Calculated properties

Within PBEsol, a (11-20)-oriented surface of InAl4N2P3 (R3m, rhombohedral) (5.5-Å-thick slab) is found to have an electron affinity of 4.61 eV.
An atomically thin sheet of In8Te2Se3S3 (Cm, monoclinic) (N = 2 layers) was studied in r2SCAN+D3(BJ) (remark: doubtful), where its electron affinity equals 4.20 eV.
A (110)-oriented surface of Pb2Sn2S3Se (P4mm, tetragonal) (5.9-Å-thick slab) was studied in r²SCAN, where its electron affinity equals 2.70 eV.
Within HSE06, a (001)-oriented surface of SnGe2 (Imma, orthorhombic) (slab thickness 12.0 Å, H-passivated) is found to have an electron affinity of 3.83 eV.
A (11-20)-oriented surface of HgIn4P4S (R3m, rhombohedral) (4.2-Å-thick slab) was studied in r²SCAN, where its electron affinity equals 3.58 eV.
Within WC, a (110)-oriented surface of Ga2GeTe (I-42d, tetragonal) (8.4-Å-thick slab) is found to have an electron affinity of 3.91 eV.
Within r²SCAN, a (100)-oriented surface of Al2S3 (aluminum sulfide) (C2/m, monoclinic) (7.4-Å-thick slab) is found to have an electron affinity of 4.35 eV.
Within r2SCAN+rVV10, a (11-20)-oriented surface of PbGeTeO6 (P312, trigonal) (7.7-Å-thick slab) is found to have an electron affinity of 4.68 eV.
Within N12, a (11-20)-oriented surface of SrZnOTe (P6_3mc, hexagonal) (6.2-Å-thick slab) is found to have an electron affinity of 2.16 eV.
A (11-20)-oriented surface of ordered In0.5Al0.5Te (R3m, rhombohedral) (4.1-Å-thick slab) was studied in BEEF-vdW, where its electron affinity equals 4.70 eV.
Within optB88-vdW, a (010)-oriented film of OsTe2 (osmium ditelluride) (ca. 13 Å thick) is found to have an electron affinity of 4.83 eV.
Within PBEsol, the (100) surface of PbTi2O5 (Pmmn) (9.3 Å film) is found to have an electron affinity of 2.99 eV.
The (11-20) surface of YInSnBr6 (P312) (14.8 Å film) was studied in SOGGA, where its electron affinity equals 3.20 eV.
Within OFR2, a (11-20)-oriented film of MgZn2P2 (thickness: approx. 8 Å, indexing: ordered cell, substitution: Cd for outermost Zn) is found to have an electron affinity of 3.85 eV.
A (11-20)-oriented surface of In4AlN2As3 (R3m, rhombohedral) (5.9-Å-thick slab) was studied in PBEsol, where its electron affinity equals 4.58 eV.
A (11-20)-oriented surface of RbScGeBr6 (P312, trigonal) (14.0-Å-thick slab) was studied in HSE06, where its electron affinity equals 3.18 eV.
Within LDA, a (11-20)-oriented surface of GeS (germanium monosulfide) (R3m, rhombohedral) (11.3-Å-thick slab) is found to have an electron affinity of 4.20 eV. In experiments on GeS (Pnma), the electron affinity is 4.11 eV (photoemission ionisation energy minus band gap).
The (110) surface of VN (I41md) (6.6 Å film) was studied in r2SCAN+rVV10, where its electron affinity equals 3.02 eV.
A (100)-oriented surface of GeO2 (germanium dioxide) (Pnma, orthorhombic) (7.2-Å-thick slab) was studied in r²SCAN, where its electron affinity equals 4.06 eV.
A (11-20)-oriented surface of CuSiAsS (R3m, rhombohedral) (3.8-Å-thick slab) was studied in r2SCAN+SOC, where its electron affinity equals 4.03 eV.
Within PBEsol, a (001) film of CaTiF6 (about 8 Å thick, with Cl for the outermost F) is found to have an electron affinity of 4.80 eV.
A (100)-oriented surface of Pb4CdS5 (I4/m, tetragonal) (9.2-Å-thick slab) was studied in LDA, where its electron affinity equals 3.82 eV.
A (010)-oriented surface of Si (silicon) (P2_1/m, monoclinic) (slab thickness 7.7 Å, H-passivated) was studied in r²SCAN, where its electron affinity equals 3.02 eV.
Within PBEsol, a (11-20)-oriented surface of CdSnCl6 (R-3, rhombohedral) (9.4-Å-thick slab) is found to have an electron affinity of 6.29 eV.